Calculated properties

PBE0 predicts that CdAl2SnO6 (P-3m1) (+1.5% biaxial strain in the (0001) plane) has a theoretical smallest direct gap of 1.025 eV. PBEsol0 gives WTiLi2O6 (R3) (on the lattice of Li2HfWO6) a theoretical smallest direct gap of 5.054 eV. HSE06@PBE predicts that BiNaK2F6 (P4/mmm) (at 3 GPa) has a theoretical smallest direct gap of 4.384 eV. DFT-PBEsol predicts that Zn3Mg3S4Se2 (Cm) has a theoretical smallest direct gap of 1.581 eV. As measured, HGaO2 (α, orthorhombic, Pnma) has an optical gap of 5.27 eV (direct allowed, sol-gel film on quartz annealed at 300 C, UV-VIS absorption). LAK predicts that β-HGaO2 (Pmn2_1) has a theoretical smallest direct gap of 4.384 eV. Measurements on unstrained HfSe2 (1T, P-3m1) find a smallest direct gap of 2.02 eV (reflectivity). HSE06@PBE predicts that 1T-HfSe2 (P-3m1) (+2% biaxial strain in the (0001) plane) has a theoretical smallest direct gap of 2.164 eV. Experimentally, unstrained MgO (Fm-3m) has a band gap of 7.8 eV (direct). B3LYP gives B3 MgO (on the lattice of ZnO) a theoretical smallest direct gap of 5.704 eV. DFT-PBE gives ScCu2AlO4 (C2/m) (+1% biaxial strain in the (001) plane) a theoretical smallest direct gap of 2.025 eV. DFT-PBE predicts that SnTiBa2O6 (P4mm) (+1% biaxial strain in the (001) plane) has a theoretical smallest direct gap of 2.583 eV. Experimentally, HfO2 (monoclinic, P21/c) has a smallest direct gap of 5.61 eV (powder, 300 K, diffuse reflectance). GW (G0W0 from PBEsol) predicts that cubic HfO2 (Fm-3m) has a theoretical smallest direct gap of 5.185 eV. HSE06@PBE gives NaSbN2 (R-3m) a theoretical smallest direct gap of 2.965 eV. DFT-HSE06 gives AlIn2N3 (P3m1) a theoretical smallest direct gap of 1.295 eV. Experiment gives AlGaO3 (alloy, R-3c) a band gap of 6.45 eV (film, XPS energy-loss onset). PBE0@PBE gives AlGaO3 (R3c) (+2.4% biaxial strain in the (0001) plane, other dimensions held) a theoretical smallest direct gap of 5.833 eV. PBE+D3(BJ) predicts that MgCs4As2Cl12 (R-3m) (+1% biaxial strain in the (10-10) plane) has a theoretical smallest direct gap of 3.187 eV. DFT-HSE06 predicts that Al2GaPAs2 (Cm) (-0.75% biaxial strain in the (001) plane) has a theoretical smallest direct gap of 2.262 eV. DFT-PBEsol predicts that Al2AsSb (C222) has a theoretical smallest direct gap of 1.045 eV. DFT-PBEsol predicts that SnPb4S4Te (R3m) has a theoretical smallest direct gap of 0.146 eV. Measurements on BaTiO3 (P4mm) find a smallest direct gap of 3.05 eV (tetragonal, single crystal, 298 K, from k^2 extrapolation, optical absorption edge). PBEsol+U gives tetragonal BaTiO3 (P4mm) a theoretical smallest direct gap of 2.471 eV. HSE06@PBE predicts that beta-NaS (+1% biaxial strain in the (0001) plane, other dimensions held) has a theoretical smallest direct gap of 2.385 eV. Experiment gives BeSe (F-43m) a smallest direct gap of 5.5 eV (zincblende, direct gap at zone centre). DFT-PBE predicts that zinc-blende BeSe (F-43m) has a theoretical smallest direct gap of 4.350 eV. PBE+D3(BJ) predicts that SiS2 (P2_1/c) (+0.5% biaxial strain in the (100) plane) has a theoretical smallest direct gap of 3.124 eV. GW (G0W0 from PBE) gives HfSnO4 (P-4m2) (at 20 GPa) a theoretical smallest direct gap of 3.747 eV. DFT-HSE06 gives LuB3O6 (C2) a theoretical smallest direct gap of 6.926 eV. DFT-PBEsol gives InScN2 (P3m1) a theoretical smallest direct gap of 1.454 eV.